Computed values

compound, symmetry, system, method, remark, result, lab value
MgHfIrGa, F-43m, -, HSE06 hybrid DFT, -, "near-Fermi-level density of states (DOS, window half-width ≈ 0.2 eV) 0.318 states/eV per atom; average Fermi velocity 5.371 10⁵ m/s; isotropic shear modulus μ (Hill approximation) 45.85 GPa; E_VRH 124.2 GPa; elastic modulus C11 167.1 GPa; elastic modulus C12 130.3 GPa", -
RbMg4P2As, P4/mmm, -, DFT (PBEsol), -, atomic volume 24.6 Å^3/atom, -
nitrogen(IV) oxide, Im-3, at a pressure of 4 GPa, TASK, -, computed minimum direct band gap 3.451 eV, -
Ca2Si3, C2/m, -, DFT-LDA, -, computed Eg 0.00 eV, -
ScInS2, R-3m, -, MACE-MPA-0+D3(BJ) (machine-learned potential), -, ΔEf -1.43 eV/atom, -
NbWAl, Imma, -, HSE06 hybrid DFT, -, atomic volume 16.4 Å^3/atom, -
ScY4N5, I4/m, -, HSE06 hybrid DFT, -, ΔEf -1.85 eV/atom, -
full-Heusler MnRh2Si, -, -, HSE06 hybrid DFT, -, lowest Γ-point phonon frequency excluding acoustic modes (imaginary reported as negative) 202.8 1/cm, -
ZnTe, P6422, "+2.25% uniaxial strain along [0001], other dimensions held", Stillinger-Weber (force field), doubtful: it relaxed to a cell whose proportions differ from the given one's by over 8%; without LO-TO splitting, top zone-centre optical mode 230 1/cm, "unstrained ZnTe (zinc blende, F-43m): highest zone-centre phonon 177 cm⁻¹ (single crystal, 300 K, off-resonance Raman)"
ordered MgSe0.5Te0.5, P3m1, at a pressure of 3 GPa, revPBE0, -, atomic volume 28.4 Å^3/atom, -
MnCN2, R-3m, -, r²SCAN+rVV10, -, atomic volume 11.2 Å^3/atom, -
ordered Sr0.25Ba0.75S, P4/mmm, -, PET-OMAD-S (machine-learned potential), -, elastic modulus C44 17.31 GPa; polycrystalline Poisson's ratio ν (Hill average) 0.260; longitudinal acoustic velocity (polycrystalline average) 4.284 km/s; polycrystalline transverse sound velocity 2.441 km/s; Debye temperature from elastic constants 257.9 K, -
NbOFBr2, C2, -, rVV10, -, computed minimum direct band gap 2.045 eV, -
SiGe7, P-4m2, -3% uniaxial strain along [110], HSE06 hybrid DFT, -, computed Eg 0.61 eV, -
PtCu2In, P4/mmm, -, r2SCAN meta-GGA, -, "near-Fermi-level density of states (DOS, window half-width ≈ 0.2 eV) 0.363 states/eV per atom; average Fermi velocity 7.500 10⁵ m/s; ħω_p (directional average) 6.888 eV; intraband plasma energy for polarisation parallel to the basal plane 7.357 eV; Drude plasma energy ħω_p along the c axis 5.839 eV; direction-averaged ρλ 9.312 10⁻¹⁶ Ω m²", -
YLaO3, R32, -, r2SCAN meta-GGA, without LO-TO splitting, top zone-centre optical mode 548 1/cm, -
SrPd2Sn2, I4/mmm, -, DFT (PBEsol), without LO-TO splitting, top zone-centre optical mode 188 1/cm, -
CaIrRuGe2, I-4m2, -, DFT-LDA, -, "near-Fermi-level density of states (DOS, window half-width ≈ 0.2 eV) 0.486 states/eV per atom", -
ordered Rb0.75K0.25H, Pm-3m, -, r²SCAN+D3(BJ), -, ⟨ε∞⟩ 2.647; polarization-averaged long-wavelength refractive index 1.627; optical anisotropy Δn (ne − no) 0.000, -
Ga3PAs2, I-4m2, (001) in-plane biaxial strain of -1.2%, r2SCAN meta-GGA, -, "lowest Γ-point phonon frequency excluding acoustic modes (imaginary reported as negative) 69.10 1/cm; Tr(κL)/3 at 300 K 37.75 W m⁻¹ K⁻¹; basal-plane (⊥ c) lattice thermal conductivity at T = 300 K 40.73 W m⁻¹ K⁻¹; isotopically pure lattice thermal conductivity κ_pure at 300 K, averaged over x, y and z 38.63 W m⁻¹ K⁻¹", -
AuCd-type MoPt, -, -, PET-OMAD-S (machine-learned potential), -, isotropic shear modulus μ (Hill approximation) 141.7 GPa; E_VRH 365.2 GPa; polycrystalline Poisson's ratio ν (Hill average) 0.288; longitudinal acoustic velocity (polycrystalline average) 5.414 km/s; polycrystalline transverse sound velocity 2.952 km/s; Debye temperature from elastic constants 398.7 K, -
Co2FeSn, P4/mmm, -, r²SCAN+rVV10, doubtful: it includes the strain energy of another functional's geometry, ΔEf -0.03 eV/atom, -
CdAgBi, P63mc, cell parameters taken from SrAgBi, mBEEF, -, computed Eg 0.00 eV, -
MnCoRhSn, Pmmm, -, optB88-vdW, doubtful: it includes the strain energy of another functional's geometry, ΔEf -0.11 eV/atom, -
Ti6AlGaC2, Fm-3m, -, LDA (VWN), -, "near-Fermi-level density of states (DOS, window half-width ≈ 0.4 eV) 0.689 states/eV per atom", -
HfCoNiSi3, R3m, (0001) in-plane biaxial strain of -0.5%, HSE06 hybrid DFT, -, "near-Fermi-level density of states (DOS, window half-width ≈ 0.2 eV) 0.253 states/eV per atom; strain energy Es 0.659 meV per atom; mean in-plane normal stress in the tension-positive convention -1.410 GPa", -
CsRbLi3I5, Cm, -, DFT (PBEsol), without LO-TO splitting, top zone-centre optical mode 312 1/cm, -
ordered K2Se0.5S2.5, Cm, -, PET-MAD-S 1.6 (machine-learned potential), -, ΔEf -1.00 eV/atom, -
RbInO2, R-3m, uniaxial strain ∥ [0001]: +3%, HSE06 hybrid DFT, -, computed Eg 3.51 eV, -
wurtzite aluminium nitride, P63mc, (10-10) in-plane biaxial strain of -1.2%, TASK, -, computed minimum direct band gap 5.971 eV, "unstrained AlN (2H, P63mc): band gap 6.2 eV (300 K)"
Ag2CuSiSSe3, Cm, -, DFT (PBEsol), -, atomic volume 21.8 Å^3/atom, -
YCo2Si2, I4/mmm, cell parameters taken from YAu2Si2, PBEsol+DMFT, -, computed Eg 0.00 eV, -